Simulation summary

Q: What does PBE give for sulvanite-type copper niobium sulfide?
A: The ΔE_f is -0.62 eV/atom.

Q: What does PBE give for rhombohedral ScGaMgO₄ (scandium gallium magnesium oxide) (R3m)?
A: The crystal density is 4.149 g/cm³, the average nearest-neighbor distance is 1.991 Å, the cell parameter a is 3.333 Å, the cell parameter along the c axis is 25.33 Å and the average Sc-site bond length (6 nearest neighbors) is 2.172 Å.

Q: What does PBEsol give for orthorhombic CoAgSi₂ (cobalt silver silicide) (Pmc2₁)?
A: The density of states N(E) averaged over approximately E_F ± 0.2 eV is 0.368 states/eV per atom.

Task: estimate the PET-OMat-S (machine-learned potential) result for rhombohedral ordered Sc₀.₅In₀.₅N (R-3m) (-2.4% biaxial strain parallel to (0001)).
Answer: V/N 11.9 Å³ per atom

Task: estimate the PBE result for orthorhombic ordered PbZr₀.₅Ti₀.₅O₃ (Amm2).
Answer: lowest optical phonon frequency at Γ (imaginary shown as negative) 45.17 cm⁻¹, direction-averaged optical dielectric constant 6.142 and orientationally averaged refractive index in the long-wavelength limit 2.478
When PbZr0.5Ti0.5O3 (alloy, P4mm) is measured, the refractive index is 2.54 (film, ellipsometry at 633 nm). When PbZr0.5Ti0.5O3 (perovskite, P4mm) is measured, the electronic permittivity is 5.64 (film, spectroscopic ellipsometry).

Task: estimate the r2SCAN+rVV10 result for trigonal SnZrSSe₃ (P3m1).
Answer: calculated E_g^dir 1.178 eV

Task: estimate the PBE result for orthorhombic Ta₂NbSi₆ (tantalum niobium silicide) (C222) (+2% (001) biaxial strain, out-of-plane dimension fixed) (remark: doubtful: the average over energy may be far from the value at the Fermi level itself, and can even change the other way).
Answer: density of states N(E) averaged over approximately E_F ± 0.2 eV 0.362 states/eV per atom

Task: estimate the PBEsol result for orthorhombic Fe₂PO₅ (Imma).
Answer: V/N 11.1 Å³ per atom
Experiment gives Fe2PO5 (I41/amd) a volume of 11.13 Å³/atom (17 K, diffraction).

Task: estimate the PET-OMat-S (machine-learned potential) result for Co9Cu5 (P3m1).
Answer: V/N 11.2 Å³ per atom

Task: estimate the PBEsol result for AgAuCu2In8 (P422).
Answer: density of states N(E) averaged over approximately E_F ± 0.4 eV 0.348 states/eV per atom

Q: What does PBEsol give for cubic MoNiSi (molybdenum nickel silicide) (F-43m) (using the MoIrSi cell parameters)?
A: The magnetization M is 0.59 μ_B/atom.

Q: What does MACE-MPA-0 (machine-learned potential) give for IrCo2Ni (P3m1)?
A: The elastic constant C44 is 83.06 GPa, the ν_VRH is 0.306, the v_L (polycrystal) is 5.523 km/s, the transverse acoustic velocity v_T in polycrystalline form is 2.919 km/s and the Debye temperature from elastic wave velocities is 423.0 K.

Q: What does PBEsol give for Pd3Ni3GeSi2 (P-6) (+2.4% biaxial strain in the (0001) plane)?
A: The strain component in the direction normal to (0001) is -3.590 %.

Q: What does PBEsol give for orthorhombic ordered WGe₀.₂₅Si₁.₇₅ (Amm2) (at p = 8 GPa)?
A: The V/N is 13.1 Å³ per atom.

Task: estimate the PBEsol result for KBi2 (Fd-3m).
Answer: V/N 35.2 Å³ per atom

Q: What does PET-OMat-S+D3(BJ) (machine-learned potential) give for tetragonal CdAl₂O₄ (cadmium aluminum oxide) (I-4) (at p = 4 GPa)?
A: The V/N is 12.9 Å³ per atom.

Q: What does optB88-vdW give for tetragonal Ba₂SnTiO₆ (barium tin titanium oxide) (P4/mmm) ([100], [001] shear strain component = +1.5%)?
A: The electron effective mass is 0.37 m_0.

Q: What does PBEsol give for C54-titanium disilicide (at p = 3 GPa)?
A: The density of states N(E) averaged over approximately E_F ± 0.2 eV is 0.357 states/eV per atom.

Task: estimate the r2SCAN+rVV10 result for tetragonal ordered Cd₀.₅Zn₀.₅O (P4mm) (using the SnZnO₂ cell parameters) (remark: doubtful).
Answer: average Cd-site bond length (4 nearest neighbors) 2.195 Å

Task: estimate the MACE-MPA-0 (machine-learned potential) result for orthorhombic BiSc₆AlN₈ (bismuth scandium aluminum nitride) (Pmm2).
Answer: lowest optical phonon frequency at Γ (imaginary shown as negative) -224.4 cm⁻¹

Task: estimate the LDA+U result for tetragonal AlSr₂VO₆ (aluminum strontium vanadium oxide) (P4/mmm).
Answer: density of states N(E) averaged over approximately E_F ± 0.2 eV 0.086 states/eV per atom

Q: What does PET-OMAD-S (machine-learned potential) give for orthorhombic ZrTaGe₂ (zirconium tantalum germanide) (Pmm2) (-1.6% uniaxial deformation along [010])?
A: The V/N is 17.6 Å³ per atom.

Task: estimate the PET-OMAD-S (machine-learned potential) result for B2 LaMg (Pm-3m).
Answer: V/N 30.0 Å³ per atom
As measured, LaMg (Pm-3m) has a volume of 31.05 Å³/atom (diffraction).

Q: What does PBEsol+D3(BJ) give for rhombohedral ScGaO₃ (scandium gallium oxide) (R32) (at p = 4 GPa)?
A: The calculated E_g^dir is 4.149 eV.

Task: estimate the LAK result for tetragonal In₂CdO₄ (indium cadmium oxide) (I4/mmm) (at p = 4 GPa).
Answer: calculated VBM–CBM gap 0.00 eV

Q: What does PBE give for SnS (F-43m)?
A: The V/N is 34.6 Å³ per atom.
When SnS (Pnma) is measured, the volume is 24.19 Å³/atom (diffraction).

Task: estimate the r2SCAN result for rhombohedral HfTaCSi (R3m) (at p = 10 GPa).
Answer: cell parameter a 3.149 Å, cell parameter along the c axis 19.57 Å, crystal density 11.84 g/cm³, average nearest-neighbor distance 2.311 Å and average Hf-site bond length (3 nearest neighbors) 2.219 Å

Q: What does PBEsol give for beta-trisilicon tetranitride (P6₃/m) (at p = 5 GPa)?
A: The lowest optical phonon frequency at Γ (imaginary shown as negative) is 169.9 cm⁻¹ and the direction-averaged optical dielectric constant is 4.285.
In the lab, Si3N4 (P63/m) at ambient pressure shows an electronic permittivity of 4.

Task: estimate the GFN1-xTB (tight binding) result for GeSi7 (R3m).
Answer: V/N 22.2 Å³ per atom

Q: What does PBE give for monoclinic ordered PtNiGe₀.₅Si₁.₅ (Pm)?
A: The calculated VBM–CBM gap is 0.00 eV.

Q: What does PET-MAD-S 1.6 (machine-learned potential) give for rhombohedral Nb₂CN (R-3m) (-0.8% uniaxial deformation along [0001])?
A: The V/N is 11.2 Å³ per atom.

Task: estimate the PBE result for trigonal YLuAl₂O₆ (yttrium lutetium aluminum oxide) (P-3m1) (-0.8% biaxial strain parallel to (0001)).
Answer: strain component in the direction normal to (0001) 0.838 %